First-principles data

InAlAsSb (Pmn21) | PET-MAD-S 1.6 (machine-learned potential) | volume: 28.8 Å³/atom
ScCu3Ga2 (P63/mmc) | PBEsol | volume: 14.2 Å³/atom
tetragonal FeCo5Ga4 (P4/mmm) | r²SCAN (remark: doubtful) | volume: 11.6 Å³/atom
orthorhombic Rb5ClI4 (Immm) | PBEsol | volume: 45.7 Å³/atom
Mo2Co3NiSi6 (Pm) | PBEsol | volume: 13.3 Å³/atom
cubic Np4As3P (Im-3m) | MACE-MPA-0 (machine-learned potential) | volume: 20.9 Å³/atom
monoclinic Sc5SnTe5 (C2/m) | r²SCAN | volume: 27.6 Å³/atom
tetragonal BaRhB (P4/nmm) | PET-OMat-S (machine-learned potential) | volume: 25.3 Å³/atom
Ti6AlPb (P-3m1) | PBEsol | volume: 17.1 Å³/atom
monoclinic As2SSe2 (C2/m) | rev-vdW-DF2 | volume: 22.2 Å³/atom
tetragonal K2HgSnTe4 (I-42m) | PBEsol | volume: 33.1 Å³/atom
orthorhombic Hf3ZrMo2Ge4 (Amm2) | PBEsol | volume: 17.2 Å³/atom
tetragonal Mg4Sc6HfZr (I4/mmm) | vdW-DF-C09 | volume: 22.8 Å³/atom
cubic ScV3Ir12 (Im-3m) | PET-OMat-S (machine-learned potential) | volume: 14.4 Å³/atom
half-Heusler DyPtSb | CHGNet 0.3.0 (machine-learned potential) | volume: 24.1 Å³/atom
cubic BeO (F-43m) | LDA | volume: 6.6 Å³/atom; vs lab value: BeO (P63mc): volume 6.90 Å³/atom (diffraction)
tetragonal scheelite BiVO4 | LDA | volume: 12.3 Å³/atom; vs lab value: BiVO4 (Pbcn): volume 13.51 Å³/atom (diffraction)
tetragonal PbSn4SeTe4 (I4/mmm) | MACE-MPA-0 (machine-learned potential) | volume: 32.2 Å³/atom
Ta2Nb2Ru5Co (Cm) | PET-OMat-S (machine-learned potential) | volume: 15.3 Å³/atom
Li2ZnSiSe2Te2 (C2) | PET-MAD-S 1.6+D3(BJ) (machine-learned potential) | volume: 24.7 Å³/atom
orthorhombic Sr2MgBi2 (Cmc2_1) | PBEsol | volume: 34.7 Å³/atom
monoclinic HfZrTa2Nb2 (Cm) | r²SCAN | volume: 19.4 Å³/atom
monoclinic In2Al3As5 (Cm) | PBEsol | volume: 24.8 Å³/atom
monoclinic Sr2Mg2Zn3CuSi4 (Cm) | HSE06 | volume: 19.9 Å³/atom